Computed values

TiZrGeSi3 (space group C2, #5) | AM05 | calculated band gap Eg: 0.00 eV
strontium dicarbide-I, +3% uniaxial strain along [110], other dimensions held | GGA-PBEsol | calculated band gap Eg: 1.47 eV
Ga2InAlSb4 (space group P-4m2, #115) | r²SCAN | calculated band gap Eg: 0.23 eV
YKS2 (space group R-3m, #166), +3% biaxial strain in the (0001) plane | HSE06@PBE | calculated band gap Eg: 3.63 eV [experiment: YKS2 (R-3m): band gap = 4.01 eV (doped, band edge in photoluminescence excitation)]
HfSnO4 (space group Cmmm, #65) | HSE06@PBE | calculated band gap Eg: 4.18 eV
Pt2CoFe (space group I-4m2, #119), on the lattice of FeCoNi2 | r²SCAN | calculated band gap Eg: 0.00 eV
Zn2VAsO7 (space group C2/m) | revPBE | calculated band gap Eg: 2.47 eV
InGaAl2Se6 (space group Pm), +3% shear strain between [001] and [010] | PBE0@PBE | calculated band gap Eg: 2.45 eV